Calculated properties

crystal & space group & system & theory & mean atomic volume [Å^3/atom] & measured \\
\hline
Li2MnSnSe4 & I-4, tetragonal & - & r2SCAN+rVV10 & 25 & - \\
Li2CdCl4 & Cmmm, orthorhombic & - & r2SCAN+rVV10 & 20 & - \\
Li3Co2Fe2O8 & C2/m & - & r2SCAN+U & 9 & - \\
Sr2MnI2F4 & I4/mmm & - & r2SCAN+rVV10 & 23 & - \\
NaLiMnO3 & C2/m, monoclinic & - & r2SCAN+U & 9 & - \\
BaIn2Se4 & I422, tetragonal & - & r2SCAN & 32 & - \\
CsRbO & R-3m, rhombohedral & - & HSE06 & 33 & - \\
NaScSbBr & P4/mmm, tetragonal & non-spin-polarized & r2SCAN & 26 & - \\
IrB & P6_3/mmc, hexagonal & non-spin-polarized & r2SCAN & 11 & - \\
Gd4Mg2Cu3 & Cmmm, orthorhombic & - & r2SCAN & 24 & - \\
ScZr3S6 & C2/m & - & r2SCAN & 21 & - \\
Cr4O11 & P1 & - & r2SCAN & 16 & - \\
Tl2BeCl4 & I-42m, tetragonal & - & r2SCAN+rVV10 & 27 & - \\
Zr6CoIn2 & P-62m, hexagonal & - & r2SCAN & 22 & - \\
RaBa2Br6 & I4/mmm, tetragonal & - & r2SCAN+rVV10 & 38 & - \\
SrCaAu2Si2 & P-6m2, hexagonal & - & r2SCAN & 22 & - \\
CaTiF6 & Fm-3m, cubic & - & HSE06 & 18 & CaTiF6 (R-3m): volume 16.99 Å³/atom (diffraction) \\
Ba2P7Cl & P2_1/m, monoclinic & - & r2SCAN+rVV10 & 25 & volume 25.27 Å³/atom (diffraction) \\
FeB & I4_1/amd, tetragonal & - & LDA & 8 & FeB (Pnma): volume 8.23 Å³/atom (300 K, diffraction) \\
SrV3S6 & C2/m, monoclinic & - & r2SCAN & 22 & - \\
Cs3AuGe4 & Pmmn, orthorhombic & - & r2SCAN+rVV10 & 36 & volume 35.69 Å³/atom (diffraction) \\
Np2Mo3Si4 & P2_1/c, monoclinic & - & r2SCAN & 17 & - \\
Cs5BiSnTe3 & P1, triclinic & - & HSE06 & 57 & - \\
CdI2-type CoBr2 & - & - & r2SCAN+rVV10 & 24 & - \\
Ba3Ag2C6S4 & R32, rhombohedral & - & r2SCAN+rVV10 & 20 & - \\
Mn3VO6 & Ia-3 & - & r2SCAN+U & 11 & - \\
PbI2 & Cmce, orthorhombic & - & PBE & 51 & PbI2 (R-3m): volume 41.84 Å³/atom (diffraction) \\
LiLu2SbO6 & P1, triclinic & - & HSE06 & 13 & - \\
GdPtSi & P6_3/mmc, hexagonal & - & PBE & 21 & - \\
Pb2MnTcO6 & Fm-3m, cubic & - & r2SCAN+rVV10 & 12 & - \\
LuNi2Si2 & I4/mmm, tetragonal & - & PBE & 15 & - \\
SbSI & Pnma, orthorhombic & - & r2SCAN & 32 & volume 29.73 Å³/atom (diffraction) \\